1. CsGeSbCl6 in P312: evGW0@PBEsol theoretical E_gap 4.98 eV
2. C10H8Cl2CuI2N2 in P-1, no. 2, ε_[100] = +1.5%, uniaxial: DFT (r2SCAN) theoretical E_gap 1.23 eV
3. Ti5Te4 in I4/m, no. 87, at a pressure of 1 GPa: DFT (r2SCAN) unit-cell edge length a 10.15 Å, c lattice constant 3.736 Å, density 6.464 g/cm³, avg. NN distance rNN 2.786 Å, shortest Te–X distance (X in the first shell) 2.773 Å, first-shell Te bond distance (max.) 2.897 Å; vs lab value: Ti5Te4 (tetragonal, I4/m) at ambient pressure: a = 10.164, c = 3.772 Å
4. V8CrMo3 in C2/m, no. 12: MACE-MPA-0 (machine-learned potential) bulk modulus 223 GPa
5. FeIrMnGa in F-43m, no. 216: r2SCAN+rVV10 volume 13.4 Å3/atom
6. CaMg5As4 in P-3m1, no. 164: LMBJ (remark: doubtful: the k-points may have missed a band edge, or a crossing of bands) electron effective mass m* 0.45 m_e
7. NaCuSe in Cmme, no. 67, (001) in-plane biaxial strain of -1%: AM05 volume 25.0 Å3/atom; vs lab value: unstrained NaCuSe (P4/nmm): volume 19.11 Å³/atom (diffraction)
8. delta-MoN in P63mc: DFT (PBEsol) single-crystal elastic constant C33 794.5 GPa, single-crystal elastic constant C44 293.1 GPa, Poisson's ratio (Voigt–Reuss–Hill average) 0.235, polycrystalline longitudinal elastic wave velocity vl 8.557 km s⁻¹, speed of sound (shear waves, polycrystal) 5.034 km s⁻¹, elastic Debye temperature θD 775.4 K
9. Hf2MoCo6Al3 in P4/mmm, no. 123: MACE-MPA-0 (machine-learned potential) (remark: doubtful: it relaxed to a cell whose proportions differ from the given one's by over 8%) formation enthalpy -0.37 eV per atom
10. cadmium ferrite (CdFe2O4) in Imma, no. 74: PET-OMat-S (machine-learned potential) bulk modulus 149 GPa
11. Hf7Mo in P4/mmm, no. 123: DFT (PBEsol) volume 20.3 Å3/atom
12. kesterite Cu2ZnSiS4 in I-4: WC bulk modulus 96 GPa
13. K2Na2PoSe in P4/nmm: hybrid DFT (HSE06) theoretical E_gap 2.05 eV
14. Ca2RuBiO6 in C2/m, no. 12: DFT (PBEsol) volume 13.3 Å3/atom
15. MgAl2HfO6 in R3: hybrid DFT (HSE06) density 6.064 g/cm³, avg. NN distance rNN 1.901 Å, unit-cell edge length a 5.021 Å, c lattice constant 13.28 Å, average of the 6 shortest interatomic distances from the Hf site 2.080 Å
16. CaCu5-type LaCo5: DFT (PBEsol) volume 13.7 Å3/atom; vs lab value: volume 14.96 Å³/atom (diffraction)